As measured, GaSe (hexagonal, P63/mmc) has an electron mass of 1.6 m_e (along c). Within TASK, gallium monoselenide (space group C2/m, monoclinic) is found to have an electron effective mass of 0.31 m_e.
Within LDA+SOC, Al3N2As (space group P3m1, trigonal) is found to have a density of states within about 0.2 eV of the Fermi level of 0.180 states/eV per atom.
Within BLYP, Sc4InN5 (space group R-3m) (-1.6% biaxial strain in the (0001) plane) is found to have a calculated smallest direct gap of 1.418 eV.
Measurements on HfO2 (phase not stated) find a density of 10.2 g/cm³. hafnium(IV) oxide (space group Pbcn, orthorhombic) was studied in DFT-PBEsol, where its density equals 9.646 g/cm³, its mean distance to the nearest neighbour equals 2.032 Å, its lattice constant a equals 4.892 Å, its lattice constant b equals 5.703 Å, its lattice constant c equals 5.195 Å and its mean distance from the Hf site to its 6 nearest neighbours equals 2.085 Å.
B2 MgSc (space group Pm-3m, cubic) was studied in DFT-r2SCAN (remark: without LO-TO splitting), where its highest zone-center phonon equals 268 cm-1.
Within DFT (LDA), rock-salt InP (space group Fm-3m) is found to have a density of states within about 0.2 eV of the Fermi level of 0.536 states/eV per atom and a mean Fermi velocity of 7.662 10⁵ m/s.
Within DFT-PBE, Er2V3Cu9P7 (space group Pm) is found to have a lattice constant a of 9.487 Å, a lattice constant b of 3.696 Å, a lattice constant c of 9.493 Å and a β of the conventional cell of 119.9 °.
Within PET-MAD-S 1.6+D3(BJ) (machine-learned potential), 1T-hafnium(IV) selenide is found to have a shear modulus (Hill average) of 27.80 GPa, a Young's modulus (Hill average) of 67.90 GPa, an elastic constant C11 of 116.7 GPa, an elastic constant C12 of 22.65 GPa, an elastic constant C13 of 11.10 GPa and an elastic constant C33 of 62.22 GPa.
MoPtS4 (space group P-6m2, hexagonal) was studied in rev-vdW-DF2, where its density of states within about 0.2 eV of the Fermi level equals 0.510 states/eV per atom.
Sr4RhTaO8 (space group C2/m, monoclinic) (under +2.25% shear between [100] and [010]) was studied in DFT-PBEsol, where its mean distance to the nearest neighbour equals 2.112 Å, its shortest distance from Ta to its first shell of neighbours equals 1.939 Å and its longest distance from Ta to its first shell of neighbours equals 1.992 Å.
Within HSE06@PBE, MgZn5O6 (space group R3, rhombohedral) is found to have a calculated band gap of 2.98 eV.
Within PET-OMAD-S (machine-learned potential), Mg3Sb2 (space group P-3m1) is found to have a lowest optical phonon at the zone centre (negative if imaginary) of 75.02 cm⁻¹.
Within DFT (LDA), InScN2 (space group P3m1, trigonal) (+2% strain applied along the [1-100] axis) is found to have an electron effective mass of 0.21 m_e.
Within DFT-PBE, LaBeSbO (space group P4/nmm, tetragonal) is found to have a lowest optical phonon at the zone centre (negative if imaginary) of 32.38 cm⁻¹.
Within DFT-PBEsol, Li4CuAsF3 (space group P6/mmm) (+1.5% uniaxial strain along [0001]) (remark: doubtful) is found to have a mean transverse strain of -0.356 %.
In experiments on unstrained MgTe (β, wurtzite, P63mc), the band gap is 3.49 eV (direct). wurtzite MgTe (space group P63mc) (+0.5% biaxial strain in the (0001) plane) was studied in DFT-HSE06, where its calculated smallest direct gap equals 3.076 eV.
SnSiO4 (space group Ima2, orthorhombic) was studied in rigid-ion Morse (force field), where its volume equals 25.1 Å³/atom.
SnSi2Ge3 (space group Imm2, orthorhombic) was studied in SevenNet-l3i5 (machine-learned potential), where its lowest optical phonon at the zone centre (negative if imaginary) equals 73.94 cm⁻¹.
AuCuSn2 (space group P3m1) (+1% uniaxial strain along [0001]) was studied in DFT-r2SCAN, where its volume equals 20.8 Å³/atom.
Experimentally, SnSe (Fm-3m) has a volume of 27.27 Å³/atom (diffraction). Within DFT-PBE, NaCl-type stannous selenide is found to have a volume of 27.6 Å³/atom.
In2AlSb2As (space group P3m1, trigonal) was studied in PBE0 (remark: doubtful: the run may have ended in a false, metastable or unconverged electronic or spin state), where its calculated smallest direct gap equals 0.459 eV.
In experiments on unstrained MnSe (P63mc), the volume is 24.70 Å³/atom (diffraction). manganese monoselenide (space group P6_3/mmc, hexagonal) (+0.5% strain applied along the [0001] axis) was studied in PET-OMat-S (machine-learned potential), where its volume equals 19.2 Å³/atom.
CdZnO2 (space group Pmc2_1, orthorhombic) (P1 atomic arrangement with 67% mixed pairs) was studied in DFT-PBEsol, where its formation energy equals -1.25 eV/atom.
Within GFN1-xTB (tight binding), ZrPtS2Se2 (space group Pm, monoclinic) (remark: doubtful: it relaxed to a cell whose proportions differ from the given one's by over 8%) is found to have an electron effective mass of 0.58 m_e.
Within DFT-r2SCAN, a 2D slab of Sn2WCrS8 (+4.5% equibiaxial in-plane strain) (remark: doubtful) is found to have a work function of 4.15 eV.
Measurements on Ni (fcc, Fm-3m) find an ordered moment of 0.6 μB (for Ni, 0 K, neutron diffraction). Within DFT (LDA), hcp Ni (space group P63/mmc) is found to have a density of states within about 0.2 eV of the Fermi level of 1.953 states/eV per atom, a spin polarisation near the Fermi level of -81.96 % and a largest spin moment on one atom of 0.592 μB.
BaPbSn2Se6 (space group P4/mmm, tetragonal) was studied in DFT-PBEsol, where its formation energy equals -0.47 eV/atom.
A 2D slab of Sb2SeTe2 (+1% equibiaxial in-plane strain) was studied in DFT-PBE, where its lowest optical phonon at the zone centre (negative if imaginary) equals 44.93 cm⁻¹.
Within PW91, delta-Al3Ni2 is found to have a density of states within about 0.2 eV of the Fermi level of 0.265 states/eV per atom.
Within DFT-PBEsol, WNiSi4 (space group R-3m) (at 2.5 GPa) (remark: doubtful) is found to have a density of states within about 0.2 eV of the Fermi level of 0.196 states/eV per atom.
Tl2AuInCl6 (space group P-3m1, trigonal) was studied in DFT-PBE, where its formation energy equals -0.85 eV/atom.
Within MS2, TiRu3Al6 (space group Amm2, orthorhombic) is found to have a density of states within about 0.2 eV of the Fermi level of 0.369 states/eV per atom.